DFT results

Compound & Symmetry & Theory & Atomic volume [Å3/atom] & observed \\
\hline
ErNiGe$_{2}$ & Cmcm, orthorhombic & r²SCAN & 17.2 & ErNiGe2 (Immm): volume 17.06 Å³/atom (293 K, diffraction) \\
SrRhSn & P4/nmm, tetragonal & r2SCAN+rVV10 & 25.4 & - \\
MnAsTe & P2$_{1}$/c, monoclinic & r²SCAN & 23.8 & - \\
LiSiBS$_{4}$ & I$\bar{4}$, tetragonal & r²SCAN & 18.3 & - \\
SrCePd2Sn4 & Amm2 & r²SCAN & 25.6 & - \\
PbCuVO4(OH) & Pnma & r²SCAN & 11.9 & volume 12.01 Å³/atom (diffraction) \\
RbMgCl3·6H2O & C2/c & r²SCAN & 12.9 & - \\
Y$_{3}$Mg$_{3}$CuAg$_{2}$ & P$\bar{6}$2m, hexagonal & r²SCAN & 22.8 & - \\
K$_{3}$PaO$_{4}$ & P2/c, monoclinic & r²SCAN & 18.3 & - \\
K$_{2}$BeCl$_{4}$ & P2$_{1}$/m, monoclinic & r2SCAN+rVV10 & 25.1 & - \\
K$_{14}$Cd$_{9}$Tl$_{21}$ & P$\bar{6}$2m, hexagonal & r²SCAN & 34.1 & - \\
PdPtAuZn & F-43m & r²SCAN & 15.4 & - \\
ordered Ba$_{0.5}$Ca$_{0.5}$MnCl$_{4}$ & P$\bar{3}$, trigonal & r2SCAN+U+rVV10 & 26.9 & - \\
LiFeSi2O6 & P21/c & r2SCAN+U & 10.4 & volume 10.35 Å³/atom (200 K, diffraction) \\
BaMg$_{3}$Ga$_{2}$ & Immm, orthorhombic & r²SCAN & 24.6 & - \\
KHoP$_{4}$O$_{12}$ & C2/c, monoclinic & r²SCAN & 12.9 & - \\
Cs2HfIBr5 & I4mm & r2SCAN+rVV10 & 36.3 & - \\
FeRh$_{6}$Pt & P4/mmm, tetragonal & r²SCAN & 13.8 & - \\
BaZnAl & P$\bar{6}$m2, hexagonal & r²SCAN & 30.0 & - \\
CaCu4Ga6 & P-6m2 & r²SCAN & 15.7 & - \\
CsTl$_{2}$LaCl$_{6}$ & R3, rhombohedral & r2SCAN+rVV10 & 35.7 & - \\
Ag$_{2}$AuZn$_{6}$ & C2/m, monoclinic & r²SCAN & 16.3 & - \\
orthorhombic ZnHf₂B₂ & Cmmm, #65 & r²SCAN & 13.0 & - \\
K3Pu2ZrTe6 & C2/m & r2SCAN+rVV10 & 35.0 & - \\